DFT results

Crystal, Space group, System, Functional, Average volume per atom [Å3/atom], lab value
InNi3, I4/mmm, -, SevenNet-l3i5 (machine-learned potential), 13, -
ordered Ga0.5Al0.5N, P3m1, P3m1 order with 50% unlike pairs, PBEsol, 11, -
defect chalcopyrite zinc indium selenide, -, -, PBEsol, 26, volume = 26.60 Å³/atom (diffraction)
ordered Sr0.5Ca0.5RuO3, Imm2, +1% uniaxial strain along [100], SevenNet-l3i5 (machine-learned potential), 12, -
A15 Ti3Sb, -, -, CHGNet 0.3.0 (machine-learned potential), 18, volume = 17.76 Å³/atom (diffraction)
Ag2AsO3F, C2/c, -, SevenNet-0 (machine-learned potential), 15, -
nickel monosulfide, Fm-3m, -1% biaxial strain in the (001) plane, CHGNet 0.3.0 (machine-learned potential), 13, unstrained NiS (R3m): volume = 13.96 Å³/atom (diffraction)
Ga3B3N4As2, P3m1, -, rev-vdW-DF2, 13, -
HgV2P4O14, P-1, -1% biaxial strain in the (010) plane, SevenNet-l3i5 (machine-learned potential), 13, unstrained HgV2P4O14 (P-1): volume = 12.29 Å³/atom (diffraction)
zinc-blende InP, F-43m, +2.4% biaxial strain in the (001) plane, PBEsol, 26, unstrained InP (F-43m): volume = 25.41 Å³/atom (diffraction)
Ge2Si, C2/m, at 4 GPa, Tersoff (force field), 21, -
Zr3NbTi4Si8, Pmm2, -1.6% biaxial strain in the (001) plane, PBE, 16, -
HfZr2NbO8, P-4m2, -, MACE-MPA-0 (machine-learned potential), 11, -
rutile SnO2, P42/mnm, -, SevenNet-0 (machine-learned potential), 13, volume = 11.92 Å³/atom (diffraction)
Pb5P, R32, -, PBE, 29, -
InGaN2, P3m1, +2% biaxial strain in the (10-10) plane, PET-OMat-S (machine-learned potential), 14, -
Li2NbAsO6, R3, -, PBEsol, 10, -
AuIn, P3m1, -1% biaxial strain in the (0001) plane, PBE, 23, -
Sb3Al3N2As4, P3m1, -, MACE-MPA-0 (machine-learned potential), 23, -
cubic lead hafnium oxide, -, started as Pmmm, LDA, 14, "PbHfO3 (Pbam): volume = 14.10 Å³/atom (100 K, diffraction)"
cubic lead zirconium oxide, -, -, PBE, 15, "PbZrO3 (Pbam): volume = 14.25 Å³/atom (300 K, diffraction)"
zinc(II) oxide, P63/mmc, -, r²SCAN+rVV10, 14, "ZnO (P63mc): volume = 11.90 Å³/atom (298 K, diffraction)"
Li2NaBi, Fm-3m, -, PET-OMAD-S+D3(BJ) (machine-learned potential), 19, -
boron monoarsenide, P63/mmc, +4.5% uniaxial strain along [11-20], r²SCAN+rVV10, 19, unstrained BAs (F-43m): volume = 13.63 Å³/atom (diffraction)